With DFT-HSE06, we obtain for the (11-20) surface of CsAcS2 (R3m) (6.6 Å film) a calculated smallest direct gap of 2.847 eV.

With DFT-PBEsol, we obtain for the (11-20) facet of Hf₂CN₄ (P-3m1) (7.0 Å slab) a calculated smallest direct gap of 2.120 eV.

With HISS, we obtain for ordered Mg₂Si₀.₂₅Sn₀.₇₅ (Pm-3m) a calculated smallest direct gap of 0.501 eV.

When La2O3 (C-form, Ia-3) is measured, the optical gap is 5.6 eV (film, onset of strong absorption, UV absorption edge). Calculations on the (10-11) facet of hexagonal lanthanum(III) oxide (P-3m1) (11.8 Å slab) with DFT-HSE06 yield a calculated smallest direct gap of 2.040 eV.

With DFT-HSE06, we obtain for the (10-10) surface of Ti2SnO6 (P-31m) (13.0 Å film) a calculated smallest direct gap of 3.604 eV.

Calculations on the (11-20) facet of CaAg₂S₂ (P-3m1) (4.1 Å slab) with TM yield a calculated smallest direct gap of 1.274 eV.

With DFT-HSE06, we obtain for the (11-20) surface of Lu2O2Se (P63/mmc) (5.6 Å film) a calculated smallest direct gap of 2.960 eV.

Calculations on ordered Mg₀.₅Zn₀.₅Te (I-42d) with DFT-HSE06 yield a calculated smallest direct gap of 2.696 eV.

With r²SCAN-L, we obtain for K₂PtAs₂ (Cmcm) a calculated smallest direct gap of 0.422 eV.

With DFT-HSE06, we obtain for the (11-20) facet of ordered Cd₀.₅Hg₀.₅Se₀.₅Te₀.₅ (R3m) (6.7 Å slab) a calculated smallest direct gap of 1.665 eV.

With HISS, we obtain for the (11-20) surface of NaYTl2Cl6 (R-3) (11.3 Å film) a calculated smallest direct gap of 5.181 eV.

With N12-SX, we obtain for Rb₂CdZn₂O₄ (C2/m) a calculated smallest direct gap of 2.583 eV.

Calculations on Al2SiTe (I-42d) with DFT-r2SCAN yield a calculated smallest direct gap of 1.287 eV.

With HSE06+D3, we obtain for an atomically thin sheet of Sn₂PtS₆ (C2/m) (1 monolayer) a calculated smallest direct gap of 2.915 eV and an orientationally averaged effective hole mass (harmonic average) of 0.528 mₑ.

In the lab, bulk Mg2Si (fluorite, Fm-3m) shows a smallest direct gap of 2.1 eV (Γ15 to Γ1 transition, from optical spectra). With DFT-HSE06, we obtain for the (311) surface of Mg2Si (Fm-3m) (11.4 Å film) a calculated smallest direct gap of 0.454 eV.

Measurements on bulk BaCu2Se2 (Pnma) find a band gap of 1.8 eV (powder, 295 K, diffuse reflectance). Calculations on the (0 0 1) facet of orthorhombic BaCu₂Se₂ (21.3 Å slab) with DFT-HSE06 yield a calculated smallest direct gap of 1.632 eV.

With DFT-HSE06, we obtain for the (0 1 0) facet of Fr₂Na₃I₅ (C2/m) (7.4 Å slab) a calculated smallest direct gap of 3.668 eV.

Calculations on the (1 1 1) facet of Rb₂ZrBr₆ (Fm-3m) (6.1 Å slab) with DFT-HSE06 yield a calculated smallest direct gap of 4.134 eV.

Calculations on the (0 1 0) facet of TlHClBr (Cm) (10.0 Å slab) with DFT-HSE06 yield a calculated smallest direct gap of 4.584 eV.

With DFT (LDA), we obtain for the (10-10) facet of CaAgBi (P6₃mc) (12.5 Å slab) (remark: doubtful: the gap is so narrow that the bands may be crossed or inverted) a calculated smallest direct gap of 0.020 eV.

Calculations on the (0 1 0) facet of CsRbTlSb (Imm2) (12.4 Å slab) with DFT-HSE06 yield a calculated smallest direct gap of 0.567 eV.

Measurements on CdSe0.8Te0.2 (alloy, P63mc) find a band gap of 1.56 eV (film, optical absorption). Calculations on ordered CdSe₀.₈Te₀.₂ (I-4) with DFT (LDA) yield a calculated smallest direct gap of 0.296 eV.

With HSE06+D3, we obtain for an atomically thin sheet of RhPoBr (C2/m) (1 monolayer) a calculated smallest direct gap of 2.205 eV.

Calculations on the (1 0 0) facet of ordered Cd₀.₅Hg₀.₅S (Pna2₁) (7.2 Å slab) with sX-LDA yield a calculated smallest direct gap of 1.801 eV.